Calculated properties

Formula & Space group & Case & expt. & Theory & Result \\
\hline
BeCaF$_{4}$ & I4$_{1}$/amd, no. 141 & - & - & PBE0 & magnetization M 0.00 μB per atom \\
AcBi2NiReO9 & Pna21 & - & - & r2SCAN+U & theoretical E$_{g}$ 1.42 eV \\
K2S3O10 & C2 & - & - & r²SCAN & cell volume per atom 15.6 Å³/atom \\
InAlPoTe4 & I-4 & - & - & r2SCAN+rVV10 & formation energy per atom -0.37 eV atom⁻¹ \\
Rh$_{4}$BaB$_{4}$ & P4$_{2}$/n, no. 86 & - & - & GGA-PBE & cell volume per atom 13.3 Å³/atom \\
Na2ZrF6 & P42/mnm & - & - & GGA-PBE & formation energy per atom -3.37 eV atom⁻¹ \\
SnLaGe & Cmcm, no. 63 & - & - & r²SCAN & theoretical E$_{g}$ 0.00 eV \\
Sb2HCl5 & Pm & - & - & r2SCAN+D4 & formation energy per atom -0.84 eV atom⁻¹ \\
PbZnBa & P6$_{3}$/mmc, no. 194 & - & - & r²SCAN & magnetization M 0.00 μB per atom \\
Li2CeF6 & P-31m & - & - & r²SCAN & magnetization M 0.00 μB per atom \\
CdNa$_{2}$Se$_{2}$ & P3m1, no. 156 & - & - & r2SCAN+rVV10 & cell volume per atom 24.6 Å³/atom \\
CsMgPO4 & Pnma & - & volume = 17.02 Å³/atom (293 K, diffraction) & r²SCAN & cell volume per atom 17.1 Å³/atom \\
CaB$_{2}$C$_{6}$ & Fmm2, no. 42 & - & - & r²SCAN & formation energy per atom -0.22 eV atom⁻¹ \\
Ti$_{2}$Ag$_{3}$F$_{14}$ & P-1, no. 2 & - & - & r2SCAN+U & theoretical smallest direct gap 0.80 eV \\
Pt$_{2}$NiAgO$_{6}$ & Immm, no. 71 & - & - & r2SCAN+U & ρ 9.61 g/cm3; decomposition energy ΔE$_{d}$ (compound minus competing phases) 52 meV/atom; total density of states (TDOS) at E$_{F}$ 0.10 per eV per atom \\
BaBiF5 & C2/c & - & - & GGA-PBE & magnetization M 0.00 μB per atom \\
WC-type OsB & - & no spin & OsB (P-6m2): bulk modulus = 431 GPa (powder) & r²SCAN & bulk elastic modulus 374 GPa \\
Li$_{2}$Co$_{2}$P$_{3}$O$_{11}$ & P1, no. 1 & - & - & r2SCAN+U & ρ 3.16 g/cm3; decomposition energy ΔE$_{d}$ (compound minus competing phases) 42 meV/atom \\
HgSe & R-3, no. 148 & - & HgSe (F-43m): band gap = 0.0 eV (zero-gap material) & HSE & theoretical E$_{g}$ 2.15 eV \\
tetragonal Pb$_{2}$CsCl$_{5}$ & - & - & optical gap = 4.27 eV (tetragonal layered, optical absorption) & HSE & theoretical E$_{g}$ 4.79 eV \\
Zr$_{4}$Ba$_{3}$O$_{11}$ & Cmmm, no. 65 & - & - & r²SCAN & magnetization M 0.00 μB per atom \\
GeS$_{2}$ & Fdd2, no. 43 & - & density = 2.94 g/cm³ (orthorhombic, 287 K); GeS2 (phase not stated): cohesive energy = 3.63 eV per atom (heats of formation) & r²SCAN & ρ 2.82 g/cm3; energy of cohesion 3.66 eV atom⁻¹ \\
ReMoB$_{4}$ & P-6m2, no. 187 & - & - & r²SCAN & modulus of rigidity (G) 258 GPa; elastic modulus 612 GPa \\
SrCm$_{2}$HfO$_{6}$ & P2$_{1}$/c, no. 14 & - & - & r²SCAN & maximum on-site magnetic moment 6.32 Bohr magnetons; spontaneous magnetization 0.00 T; energetic preference for ferromagnetism over the lowest-lying alternative ordering -8 meV per magnetic atom \\